Within HSEsol, ordered Ba0.5Ca0.5TiO3 [P4mm] ((001) biaxial strain, ε = -3%) is found to have a calculated band-gap energy of 3.17 eV.
Within rVV10, NbSnSe3Te [P3m1] is found to have an E_form of -0.31 eV atom⁻¹.
C2SiN4 [Cc] was studied in HSE06@PBE, where its calculated band-gap energy equals 2.93 eV.
MoSSe [P-6m2] (+2.25% shear, axes [11-20] and [1-100]) was studied in HSE06@PBE, where its calculated band-gap energy equals 1.21 eV. Experiment gives MoSSe (P3m1) an optical gap of 1.68 eV (film, 1 layer, photoluminescence).
Within SCAN, Mg2Co3Pd3C2 [P-4m2] (remark: doubtful: a missing or small moment may come from starting with too little spin, or none) is found to have a density of states within about 0.2 eV of the Fermi energy of 0.542 states/eV per atom.
A sheet of In8Te4Se3S (+0.75% biaxial strain in its plane) was studied in DFT (PBEsol), where its hole effective mass (harmonic mean over directions) equals 0.214 m0, its strain-induced change in total energy equals 0.762 meV atom⁻¹ and its average in-plane stress σ_2D (+ tensile, − compressive) equals 0.456 N/m.
Sn3SiO8 [R-3] (+0.8% biaxial strain in the (0001) plane) was studied in DFT (PBEsol), where its strain perpendicular to the (0001) plane equals -0.411 %.
Within vdW-DF-cx, SrTiNi2Sb2 [R3m] is found to have a calculated band-gap energy of 0.00 eV.
Within DFT (PBE), B1 lithium bromide (+3.6% shear, axes [001] and [110]) is found to have a calculated smallest direct gap of 4.799 eV. Measurements on unstrained LiBr (rock salt, Fm-3m) find a band gap of 7.6 eV (mostly low-temperature values).
Within DFT (PBEsol), KEuHfWO6 [F-43m] (at 4.5 GPa) is found to have a lattice constant a of 7.962 Å, a calculated density of 8.545 g/cc, a nearest-neighbor distance averaged over all atoms of 2.123 Å, a shortest Hf–X distance (X in the first shell) of 2.045 Å, a longest Hf–X distance (X = first-shell neighbor) of 2.045 Å and a relative volume change of -2.213 %.
sodium niobate (NaNbO3) [Pnma] was studied in CHGNet 0.3.0 (machine-learned potential), where its ΔE relative to Pm-3m equals -17.62 meV atom⁻¹.
Within DFT (PBEsol), magnesium (Mg) [Fm-3m] (remark: doubtful) is found to have a mean atomic volume of 22.6 A^3/atom. As measured, Mg (P63/mmc) has a volume of 23.79 Å³/atom (diffraction).
Within GW (G0W0 from PBEsol), ordered Sc0.5Al0.5N [P4/mmm] ((100) biaxial strain, ε = -0.8%) is found to have a calculated smallest direct gap of 1.672 eV.
PrFe4P12 [Im-3] was studied in DFT (PBE), where its E_form equals -0.62 eV atom⁻¹.
Within MACE-MPA-0 (machine-learned potential), ScP [P63/mmc] is found to have a G_VRH of 26.58 GPa and an E_VRH of 72.46 GPa.
Within DFT (PBEsol), TaMo [Pm-3m] is found to have an E_form of -0.19 eV atom⁻¹.